{"compound": "MgRuCuSn", "space_group": "F-43m", "method": "r²SCAN", "remark": "without LO-TO splitting", "ω_max(Γ) [cm^-1]": 276}
{"compound": "Ni3Sn2Pb", "space_group": "R32, #155", "method": "PET-OMat-S (machine-learned potential)", "cell volume per atom [Å³ per atom]": 18.0}
{"compound": "Ti4Pt4GeSi3", "space_group": "I-42m, #121", "method": "GGA-PBEsol", "stiffness matrix element C13 [GPa]": 144.5, "stiffness matrix element C33 [GPa]": 240.1, "stiffness matrix element C44 [GPa]": 93.36, "Poisson's ratio (Hill)": 0.322, "isotropic aggregate VP [km/s]": 5.398, "polycrystalline shear wave velocity [km/s]": 2.767}
{"compound": "TaNbGe", "space_group": "Fmmm", "system": "-1% uniaxial strain along [001]", "method": "r²SCAN", "calculated Eg [eV]": 0.00}
{"compound": "Ba2HfO4", "space_group": "I4/mmm", "method": "rev-vdW-DF2", "cell volume per atom [Å³ per atom]": 16.7}
{"compound": "TiV2S4Se2", "space_group": "P-3m1, #164", "system": "keeping the TiSn2S4Se2 lattice", "method": "HISS", "calculated Eg [eV]": 0.00}
{"compound": "K2SnF6", "space_group": "P-31m, #162", "method": "r²SCAN+D3(BJ)-ATM", "remark": "without LO-TO splitting", "ω_max(Γ) [cm^-1]": 572}
{"compound": "La2CaNi2", "space_group": "Cmmm, #65", "method": "PBEsol+DMFT", "maximum dynamically screened moment of a d shell in the paramagnetic state [μB]": 0.032, "largest instantaneous d-electron local moment [μB]": 1.000, "QP mass enhancement": 1.081}
{"compound": "Zr5C2N3", "space_group": "P-6m2, #187", "method": "OFR2", "formation energy per atom [eV/atom]": -1.09}
{"compound": "quaternary Heusler MnCoNiSn", "space_group": "F-43m, #216", "method": "HISS", "magnetization M [Bohr magnetons per atom]": 1.54, "measured": "saturation moment per atom = 1.2 μB (5 K, magnetisation isotherm to 50 kOe)"}
{"compound": "Zr4Ta4HgAu3", "space_group": "I4mm, #107", "method": "MACE-MPA-0 (machine-learned potential)", "stiffness matrix element C44 [GPa]": 60.28, "Poisson's ratio (Hill)": 0.348, "isotropic aggregate VP [km/s]": 3.905, "polycrystalline shear wave velocity [km/s]": 1.883, "elastic-constant Debye temperature TD [K]": 233.5}
{"compound": "FeVF6", "space_group": "Fm-3m, #225", "system": "keeping the FeNbF6 lattice", "method": "GGA-PBEsol", "remark": "doubtful: the cells may be in different spin or electronic states, so their differences needn't come from the stated change", "magnetization M [Bohr magnetons per atom]": 0.70}
{"compound": "ZrRhPdAg", "space_group": "Pmmm, #47", "method": "GGA-PBEsol", "electronic DOS in a window of about ±0.2 eV centered on the Fermi energy [states/eV per atom]": 0.208, "average band velocity magnitude at EF [10⁵ m/s]": 3.938, "Hill-averaged shear modulus GH [GPa]": 86.45, "Hill Young's modulus EH [GPa]": 224.8, "Poisson's ratio (Hill)": 0.300, "isotropic aggregate VP [km/s]": 5.324}
{"compound": "VW2Mo5", "space_group": "I4/mmm, #139", "method": "mBEEF", "cell volume per atom [Å³ per atom]": 15.1}
{"compound": "ZrNbMo4", "space_group": "P-3m1, #164", "method": "PET-OMat-S (machine-learned potential)", "lowest zone-centre optic mode frequency (negative when imaginary) [cm^-1]": 157.8}
{"compound": "WTiGe2", "space_group": "P-6m2, #187", "method": "GGA-PBEsol", "elastic-constant Debye temperature TD [K]": 379.9}